Simulation summary

Within GGA-PBEsol, hexagonal IrYP (space group #187) is found to have a Debye temperature derived from elastic moduli of 297.0 K.
rhombohedral NbAg3SeTe3 (space group #160) was studied in GGA-PBEsol, where its Debye temperature derived from elastic moduli equals 152.8 K.
monoclinic ordered BaCuCrTe0.5S2.5 (space group #6) was studied in GGA-PBEsol, where its Debye temperature derived from elastic moduli equals 298.5 K.
Nb5Ir (space group C2/m) was studied in GGA-PBEsol, where its Debye temperature derived from elastic moduli equals 354.4 K.
Within PET-MAD-S 1.6 (machine-learned potential), In2AlP2As (space group Cm) is found to have a Debye temperature derived from elastic moduli of 315.9 K.
Within r²SCAN, tetragonal CdAgSbS4 (space group #82) (keeping the AgCdPS4 lattice) is found to have a Debye temperature derived from elastic moduli of 157.1 K.
Within r²SCAN, rhombohedral GaCdSbSe (space group #160) is found to have a Debye temperature derived from elastic moduli of 229.7 K.
orthorhombic Ti2BAs (space group #63) was studied in GGA-PBEsol, where its Debye temperature derived from elastic moduli equals 595.8 K.
Within r²SCAN, Sr2PdH4 (space group I4/mmm) is found to have a Debye temperature derived from elastic moduli of 292.1 K.
monoclinic GaCrInF6 (space group #5) was studied in HISS, where its Debye temperature derived from elastic moduli equals 228.2 K.
Within PET-MAD-S 1.6 (machine-learned potential), GeSn6C (space group Amm2) is found to have a Debye temperature derived from elastic moduli of 197.3 K.
Within GGA-PBEsol, AlB2-type MoB2 is found to have a Debye temperature derived from elastic moduli of 777.5 K. In experiments on MoB2 (phase not stated), the Debye temperature is 534 K (calorimetric, low-temperature heat capacity).
orthorhombic Mg3Ti5 (space group #65) was studied in GGA-PBEsol, where its Debye temperature derived from elastic moduli equals 393.0 K.
Within GFN1-xTB (tight binding), AlB6As7 (space group R3) is found to have a Debye temperature derived from elastic moduli of 594.7 K.
Within r²SCAN, Ti2WAl (space group P4/mmm) is found to have a Debye temperature derived from elastic moduli of 415.3 K.
tetragonal PbSr3S4 (space group #123) was studied in GGA-PBEsol, where its Debye temperature derived from elastic moduli equals 292.4 K.
Within SevenNet-l3i5 (machine-learned potential), tetragonal AlAg5Mn (space group #123) (remark: doubtful: it relaxed to a cell whose proportions differ from the given one's by over 8%) is found to have a Debye temperature derived from elastic moduli of 215.6 K.
Within GGA-PBEsol, HfRhGe (space group Pnma) is found to have a Debye temperature derived from elastic moduli of 354.7 K. When HfRhGe (P-62m) is measured, the Debye temperature is 310 K (single crystal, calorimetric, low-temperature specific heat in 1 T).
tetragonal MgBaAsH (space group #129) was studied in PBEsol+D3, where its Debye temperature derived from elastic moduli equals 293.2 K.
tetragonal Ni2TaCd (space group #123) was studied in GGA-PBEsol, where its Debye temperature derived from elastic moduli equals 301.9 K.
Ba2AsH (space group P4/nmm) was studied in r²SCAN, where its Debye temperature derived from elastic moduli equals 207.5 K.
Within r²SCAN, tetragonal NiPt2Nb (space group #139) is found to have a Debye temperature derived from elastic moduli of 370.3 K.
monoclinic ScLa4SbSe2 (space group #10) was studied in GGA-PBEsol, where its Debye temperature derived from elastic moduli equals 198.5 K.
Sr2MgTe3 (space group P-3m1) was studied in GGA-PBEsol, where its Debye temperature derived from elastic moduli equals 216.5 K.
Within GGA-PBEsol, monoclinic SnRuLaSi (space group #11) is found to have a Debye temperature derived from elastic moduli of 321.7 K.
monoclinic MoHfTi2C4 (space group #12) (keeping the Ti2VMoC4 lattice) was studied in r²SCAN, where its Debye temperature derived from elastic moduli equals 815.7 K.
orthorhombic GaRuMg (space group #38) was studied in GGA-PBEsol, where its Debye temperature derived from elastic moduli equals 413.3 K.
orthorhombic Pd3LaGe (space group #74) was studied in GGA-PBEsol, where its Debye temperature derived from elastic moduli equals 223.5 K.
tetragonal Cu7Mn (space group #139) was studied in MACE-MPA-0 (machine-learned potential), where its Debye temperature derived from elastic moduli equals 350.8 K.
Within GGA-PBEsol, LiBi4Sb3O14 (space group C2/c) is found to have a Debye temperature derived from elastic moduli of 399.8 K.
orthorhombic ordered ZnSe0.25S0.25Te0.5 (space group #39) was studied in GGA-PBEsol, where its Debye temperature derived from elastic moduli equals 259.2 K.
Within PET-OMat-S (machine-learned potential), orthorhombic In5N2P3 (space group #44) is found to have a Debye temperature derived from elastic moduli of 307.2 K.